DFT results

crystal & symmetry & functional & K$_{0}$ [GPa] & measured \\
\hline
Rb4BeO3 & P-1 & r2SCAN & 32 & - \\
BiAl(BO3)2 & C2 & r2SCAN & 30 & - \\
MnSc6O12 & R-3 & r2SCAN+U & 189 & - \\
cubic gallium fluoride & No. 227 & r2SCAN & 70 & GaF3 (R-3c): bulk modulus = 28 GPa (powder, angle-dispersive X-ray diffraction up to 10 GPa) \\
Ru5Si3 & P63/mcm & r2SCAN & 255 & - \\
triclinic C$_{3}$H$_{9}$AsN$_{6}$O$_{4}$ & No. 2 & r2SCAN+rVV10 & 24 & - \\
trigonal Sc$_{6}$O & No. 162 & r2SCAN & 73 & - \\
Zr3Pd2CuZn3 & P-62m & r2SCAN & 136 & - \\
BaCuP & P-6m2 & r2SCAN & 64 & - \\
La2Al3Ge & Pmm2 & r2SCAN & 70 & - \\
tetragonal V$_{3}$MoMn$_{2}$ & No. 123 & r2SCAN & 125 & - \\
monoclinic V$_{3}$Pd$_{7}$ & No. 12 & r2SCAN & 175 & - \\
cubic NaMgCoH$_{6}$ & No. 216 & r2SCAN & 58 & - \\
tetragonal CsPO$_{2}$N$_{2}$H$_{4}$ & No. 96 & r2SCAN & 22 & - \\
orthorhombic SrMg$_{5}$In$_{6}$ & No. 65 & r2SCAN & 42 & - \\
tetragonal Y$_{2}$OS & No. 129 & r2SCAN & 86 & - \\
cubic HfCrFeAl & No. 216 & r2SCAN & 131 & - \\
orthorhombic CaMn$_{2}$C$_{2}$ & No. 70 & r2SCAN & 123 & - \\
orthorhombic Sr$_{3}$Pd & No. 63 & r2SCAN+rVV10 & 20 & - \\
monoclinic Mg$_{2}$TaN$_{3}$ & No. 15 & r2SCAN & 159 & - \\
orthorhombic Ca$_{4}$Cu$_{3}$Ag & No. 25 & r2SCAN & 40 & - \\
triclinic C$_{2}$H$_{9}$N$_{5}$O$_{7}$ & No. 2 & r2SCAN+rVV10 & 29 & - \\
orthorhombic ScPtGa$_{4}$ & No. 63 & r2SCAN & 107 & - \\
tetragonal plutonium tetraboride & No. 127 & r2SCAN & 180 & - \\